Computed values

TiCa2O4 (I4/mmm) by HSE06 hybrid DFT → computed energy band gap 3.43 eV
CClN (Pmmn), under 4.5 GPa by rVV10 → mean atomic volume 15.4 Å³ per atom; vs measured: CClN (Pmmn) at ambient pressure: volume = 21.63 Å³/atom (diffraction)
SnY4La4Ge3N2 (Amm2) by DFT (PBEsol) → formation energy from the elements -1.12 eV per atom
Mn6CoFe5 (Immm) by DFT (PBEsol) (remark: doubtful) → formation energy from the elements -0.02 eV per atom
Ru3Ga2B2 (Cmmm) by HSE06 hybrid DFT → lowest ω_opt(Γ) (< 0 if imaginary) 43.17 cm^-1
InAl3SbAs3 (P1) by DFT (PBEsol) → transverse acoustic velocity v_T in polycrystalline form 2.734 km/s, Θ_D (elastic) 307.7 K
Al5B2P2As5 (R3m) by r2SCAN meta-GGA → formation energy from the elements -0.33 eV per atom
Ga5Sb2AsTe3 (Pmm2) by DFT (PBEsol) → formation energy from the elements -0.21 eV per atom
RuMn4Nb5 (P4/mmm), +3% (001) biaxial strain by r2SCAN meta-GGA (remark: doubtful) → elastic strain energy 36.82 meV per atom
Cd3S2Se (P63mc), under 2 GPa by r2SCAN meta-GGA → median energy of optical excitations 6.003 eV
CuMg2 (Fm-3m) by DFT-LDA → lowest ω_opt(Γ) (< 0 if imaginary) 198.6 cm^-1
Sn2InSb3 (Cmcm) by DFT (PBEsol) → formation energy from the elements -0.03 eV per atom
BiSnPdSb (Pm), same cell size and shape as NiSnBiSb by PBEsol+DMFT → maximum dynamically screened moment of a d shell in the paramagnetic state 0.006 μ_B, maximum equal-time d-shell moment 0.742 μ_B, quasiparticle mass enhancement 1.005
Hf5Ru4Co (P4/mmm) by MACE-MPA-0 (machine-learned potential) (remark: without LO-TO splitting) → maximum zone-center phonon frequency (no LO-TO splitting) 204 cm^-1
Pt3NiTe4 (Fmmm), +1% (001) biaxial strain by r2SCAN meta-GGA → lattice constant a 7.833 Å, b-axis lattice constant 7.989 Å, lattice constant c 13.33 Å, crystal density 9.193 g/cc, mean NN distance 2.550 Å, shortest bond length from Ni to its first coordination sphere 2.514 Å
Ni5Mn4 (I4/mmm) by DFT (PBEsol) (remark: not the ground state) → lattice constant a 7.474 Å, lattice constant c 3.600 Å, crystal density 8.476 g/cc, mean NN distance 2.439 Å, shortest bond length from Ni to its first coordination sphere 2.413 Å, first-shell Ni bond distance (max.) 2.538 Å
W2NiAl3 (R-3m) by SevenNet-0 (machine-learned potential) (remark: without LO-TO splitting) → maximum zone-center phonon frequency (no LO-TO splitting) 459 cm^-1
CuGe2As3 (Imm2) by HSE06 hybrid DFT → formation energy from the elements -0.08 eV per atom
TaVSi2 (R-3m) by r2SCAN meta-GGA → electronic density of states near the Fermi level (within about 0.2 eV) 0.695 states/eV per atom, avg. Fermi velocity v_F 3.920 10⁵ m/s
alpha-PbCsCl3, -1% (001) biaxial strain by SCAN → hole conductivity effective mass (directional harmonic mean) 0.191 m₀, elastic strain energy 1.853 meV per atom, average in-plane normal stress (+ tensile, − compressive) -0.724 GPa
LiRuBi2O6 (R3) by DFT (PBEsol) (remark: not the ground state) → maximum site-projected spin moment 1.624 μ_B
Cu2SiSe3 (Cc) by DFT-LDA → hole conductivity effective mass (directional harmonic mean) 0.182 m₀
In6PdCa (P4/mmm) by DFT (PBEsol) → mean atomic volume 24.8 Å³ per atom
LiVPtHg (F-43m), on the lattice of LiVPtZn by optB88-vdW → G_VRH 39.79 GPa, isotropic Young's modulus in the Voigt–Reuss–Hill (VRH) scheme 113.2 GPa, C11 259.9 GPa, C12 237.2 GPa, C44 85.63 GPa
W7Ti2 (P-3m1), uniaxially strained by +1.2% along [1-100] by DFT (PBEsol) → electronic density of states near the Fermi level (within about 0.2 eV) 0.714 states/eV per atom, elastic strain energy 1.482 meV per atom, uniaxial stress (+ tensile, − compressive) 2.580 GPa
B2 AlIr (Pm-3m), uniaxially strained by -0.75% along [001] by HSE06 hybrid DFT (remark: doubtful) → avg. Fermi velocity v_F 6.461 10⁵ m/s
MgNa2H4 (I4/mmm) by DFT (PBEsol) → lowest ω_opt(Γ) (< 0 if imaginary) 101.3 cm^-1
Au3Co3Mn2 (Pmmm) by HISS (remark: doubtful: it relaxed to a cell whose proportions differ from the given one's by over 8%) → computed energy band gap 0.00 eV
SnCaTeO6 (P312), uniaxially strained by +3% along [1-100] by RS-DDH → computed energy band gap 5.48 eV
Ag2Au5Fe (I4/mmm) by DFT (PBEsol) → C44 54.28 GPa, Poisson's ratio (Hill) 0.403, polycrystalline P-wave velocity 3.550 km/s, transverse acoustic velocity v_T in polycrystalline form 1.434 km/s, Θ_D (elastic) 190.6 K
C6H4ClNO (P21), under 1 GPa by M06-HF → computed energy band gap 9.12 eV
GaSeBr7 (Pc), +1% uniaxial strain along [100] by SevenNet-l3i5+D3(BJ) (machine-learned potential) → mean atomic volume 33.8 Å³ per atom; vs measured: unstrained GaSeBr7 (Pc): volume = 33.69 Å³/atom (208 K, diffraction)